{"formula": "Sr2BiI", "sg": "R-3m", "xc": "HSE06 hybrid DFT", "computed smallest direct gap [eV]": 1.587, "hole mass (harmonic mean over directions) [m_e]": 0.413, "shear modulus (Hill average) [GPa]": 12.41, "Young's modulus (Hill average) [GPa]": 31.20, "elastic constant C11 [GPa]": 43.46, "elastic constant C12 [GPa]": 14.56}
{"formula": "ZrO2", "sg": "Pnma", "case": "at 1.5 GPa", "xc": "HSE06@PBE", "computed smallest direct gap [eV]": 6.230, "lab value": "ZrO2 (monoclinic, P21/c) at ambient pressure: smallest direct gap 5.3 eV (electron energy loss spectroscopy)"}